Computed values

Within r2SCAN+U, triclinic CrNi₁₆O₄₈Sr₁₅ [P1] (remark: the magnetic order is undecided) is found to have a maximum on-site magnetic moment of 2.41 Bohr magnetons, a μ0M of 0.05 T and a ferromagnetic stabilization energy relative to the lowest competing magnetic order of 0.0 meV per magnetic atom.
Within r2SCAN, cubic AlSnV₆ [Pm-3] is found to have a maximum on-site magnetic moment of 1.32 Bohr magnetons, a μ0M of 0.00 T, a Fermi-level spin polarization magnitude of 0.00 % and a ferromagnetic stabilization energy relative to the lowest competing magnetic order of -27 meV per magnetic atom.
tetragonal CoRu₃Sc₄ [I4/mmm] was studied in r2SCAN, where its maximum on-site magnetic moment equals 1.32 Bohr magnetons, its μ0M equals 0.00 T, its Fermi-level spin polarization magnitude equals 0.00 % and its ferromagnetic stabilization energy relative to the lowest competing magnetic order equals -81 meV per magnetic atom.
Mn3Co4Si [I4/mmm] was studied in r2SCAN, where its maximum on-site magnetic moment equals 3.13 Bohr magnetons, its μ0M equals 1.70 T, its Fermi-level spin polarization magnitude equals 100 % and its ferromagnetic stabilization energy relative to the lowest competing magnetic order equals 107 meV per magnetic atom.
tetragonal Ni₅Pt₄ [I4/mmm] was studied in r2SCAN+rVV10, where its maximum on-site magnetic moment equals 1.02 Bohr magnetons, its μ0M equals 0.60 T, its Fermi-level spin polarization magnitude equals 75 % and its ferromagnetic stabilization energy relative to the lowest competing magnetic order equals 43 meV per magnetic atom.
Within r2SCAN+U, triclinic CoO₈P₂SrZn [P-1] is found to have a maximum on-site magnetic moment of 2.60 Bohr magnetons, a μ0M of 0.00 T and a ferromagnetic stabilization energy relative to the lowest competing magnetic order of -1 meV per magnetic atom.
tetragonal Al₄V₂Zr [I4/mmm] was studied in r2SCAN, where its maximum on-site magnetic moment equals 1.49 Bohr magnetons, its μ0M equals 0.00 T, its Fermi-level spin polarization magnitude equals 0.00 % and its ferromagnetic stabilization energy relative to the lowest competing magnetic order equals -135 meV per magnetic atom.
Within r2SCAN, CaCrSi2O6 [C2/c] is found to have a maximum on-site magnetic moment of 3.12 Bohr magnetons, a μ0M of 0.00 T and a ferromagnetic stabilization energy relative to the lowest competing magnetic order of -28 meV per magnetic atom.
Within r2SCAN+rVV10, eta-OZn₃Zr₃ is found to have a maximum on-site magnetic moment of 0.04 Bohr magnetons, a μ0M of 0.03 T and a Fermi-level spin polarization magnitude of 8 %.
C11b Al₂Fe was studied in r2SCAN, where its maximum on-site magnetic moment equals 0.91 Bohr magnetons, its μ0M equals 0.00 T, its Fermi-level spin polarization magnitude equals 0.00 % and its ferromagnetic stabilization energy relative to the lowest competing magnetic order equals -18 meV per magnetic atom.
tetragonal AsNi₈ [I4/mmm] was studied in r2SCAN, where its maximum on-site magnetic moment equals 0.64 Bohr magnetons, its μ0M equals 0.49 T, its Fermi-level spin polarization magnitude equals 55 % and its ferromagnetic stabilization energy relative to the lowest competing magnetic order equals 28 meV per magnetic atom.
Within r2SCAN, tetragonal CoIn₄ [P4/mmm] is found to have a maximum on-site magnetic moment of 1.35 Bohr magnetons, a μ0M of 0.00 T, a Fermi-level spin polarization magnitude of 0.00 % and a ferromagnetic stabilization energy relative to the lowest competing magnetic order of -32 meV per magnetic atom.
cubic CuFe₃N [Pm-3m] was studied in r2SCAN, where its maximum on-site magnetic moment equals 2.51 Bohr magnetons, its μ0M equals 1.72 T, its Fermi-level spin polarization magnitude equals 74 % and its ferromagnetic stabilization energy relative to the lowest competing magnetic order equals 21 meV per magnetic atom. When CuFe3N (Pm-3m) is measured, the saturation magnetisation is 1.6992 T (300 K, 10 nm thick polycrystalline film).
Within r2SCAN+U, Ag7V18O48 [P1] (remark: the magnetic order is undecided) is found to have a maximum on-site magnetic moment of 0.55 Bohr magnetons, a μ0M of 0.01 T and a ferromagnetic stabilization energy relative to the lowest competing magnetic order of 0.0 meV per magnetic atom.
orthorhombic Ni₃Rh₂ [Immm] was studied in r2SCAN, where its maximum on-site magnetic moment equals 0.97 Bohr magnetons, its μ0M equals 0.86 T, its Fermi-level spin polarization magnitude equals 62 % and its ferromagnetic stabilization energy relative to the lowest competing magnetic order equals 52 meV per magnetic atom.
orthorhombic FeGaMn₄ [Cmmm] was studied in r2SCAN, where its maximum on-site magnetic moment equals 3.50 Bohr magnetons, its μ0M equals 0.00 T, its Fermi-level spin polarization magnitude equals 0.00 % and its ferromagnetic stabilization energy relative to the lowest competing magnetic order equals -117 meV per magnetic atom.
Within r2SCAN+U, rhombohedral AlO₃V [R-3] (remark: the magnetic order is undecided) is found to have a maximum on-site magnetic moment of 1.49 Bohr magnetons and a μ0M of 0.00 T.
cubic Sb₃Sc₄ [I-43d] was studied in r2SCAN+rVV10, where its maximum on-site magnetic moment equals 0.47 Bohr magnetons, its μ0M equals 0.21 T, its Fermi-level spin polarization magnitude equals 20 % and its ferromagnetic stabilization energy relative to the lowest competing magnetic order equals 21 meV per magnetic atom.
Within r2SCAN, orthorhombic Ba₂PdSr [Pnma] (remark: the magnetic order is undecided) is found to have a maximum on-site magnetic moment of 0.02 Bohr magnetons, a μ0M of 0.01 T and a Fermi-level spin polarization magnitude of 5 %.
tetragonal strontium nickel molybdate was studied in r2SCAN, where its maximum on-site magnetic moment equals 1.64 Bohr magnetons, its μ0M equals 0.00 T and its ferromagnetic stabilization energy relative to the lowest competing magnetic order equals -33 meV per magnetic atom. In the lab, Sr2NiMoO6 (I4/m) shows an ordered moment of 1.88 μB (for Ni, 20 K, neutron powder diffraction).
Within r2SCAN+U, monoclinic Al₇BiCu₄O₁₆ [P2/m] is found to have a maximum on-site magnetic moment of 0.72 Bohr magnetons, a μ0M of 0.00 T and a ferromagnetic stabilization energy relative to the lowest competing magnetic order of -8 meV per magnetic atom.
Within r2SCAN, GaTi2F9 [P-3m1] (remark: the magnetic order is undecided) is found to have a maximum on-site magnetic moment of 0.73 Bohr magnetons and a μ0M of 0.13 T.
triclinic Hg₇NbTe₁₆Tl₁₆ [P1] was studied in r2SCAN+rVV10, where its maximum on-site magnetic moment equals 0.60 Bohr magnetons, its μ0M equals 0.00 T and its ferromagnetic stabilization energy relative to the lowest competing magnetic order equals -4 meV per magnetic atom.
Within r2SCAN+rVV10, monoclinic TaTe₆V₂ [C2/m] is found to have a maximum on-site magnetic moment of 1.74 Bohr magnetons, a μ0M of 0.00 T, a Fermi-level spin polarization magnitude of 0.00 % and a ferromagnetic stabilization energy relative to the lowest competing magnetic order of -4 meV per magnetic atom.
Within r2SCAN, triclinic CrGa₂₀O₄₈Sc₁₁ [P1] (remark: the magnetic order is undecided) is found to have a maximum on-site magnetic moment of 2.44 Bohr magnetons, a μ0M of 0.04 T and a ferromagnetic stabilization energy relative to the lowest competing magnetic order of 0.0 meV per magnetic atom.
cubic K₃O₁₂U₄ [Im-3m] was studied in r2SCAN (remark: the magnetic order is undecided), where its maximum on-site magnetic moment equals 0.71 Bohr magnetons, its μ0M equals 0.00 T, its Fermi-level spin polarization magnitude equals 0.00 % and its ferromagnetic stabilization energy relative to the lowest competing magnetic order equals -8 meV per magnetic atom.
tetragonal Ir₂MgO₆ [P4₂/mnm] was studied in r2SCAN, where its maximum on-site magnetic moment equals 0.38 Bohr magnetons, its μ0M equals 0.00 T, its Fermi-level spin polarization magnitude equals 0.00 % and its ferromagnetic stabilization energy relative to the lowest competing magnetic order equals -11 meV per magnetic atom.
Within r2SCAN+U, Cu7ZnCr8O32 [P-1] is found to have a maximum on-site magnetic moment of 0.73 Bohr magnetons, a μ0M of 0.02 T and a ferromagnetic stabilization energy relative to the lowest competing magnetic order of -2 meV per magnetic atom.
Within r2SCAN, monoclinic LiMo₃O₈ [C2/m] is found to have a maximum on-site magnetic moment of 1.47 Bohr magnetons, a μ0M of 0.00 T and a ferromagnetic stabilization energy relative to the lowest competing magnetic order of -26 meV per magnetic atom.
Within r2SCAN+U, triclinic Fe₂B₂O₅ (iron(II) pyroborate) [P-1] is found to have a maximum on-site magnetic moment of 3.43 Bohr magnetons, a μ0M of 0.00 T and a ferromagnetic stabilization energy relative to the lowest competing magnetic order of -4 meV per magnetic atom.
cubic La₃₁Sr [Pm-3m] was studied in r2SCAN, where its maximum on-site magnetic moment equals 0.58 Bohr magnetons, its μ0M equals 0.00 T, its Fermi-level spin polarization magnitude equals 0.00 % and its ferromagnetic stabilization energy relative to the lowest competing magnetic order equals -72.5 meV per magnetic atom.
monoclinic O₉Sr₂V₃ [Cc] was studied in r2SCAN, where its maximum on-site magnetic moment equals 0.68 Bohr magnetons, its μ0M equals 0.00 T and its ferromagnetic stabilization energy relative to the lowest competing magnetic order equals -6 meV per magnetic atom.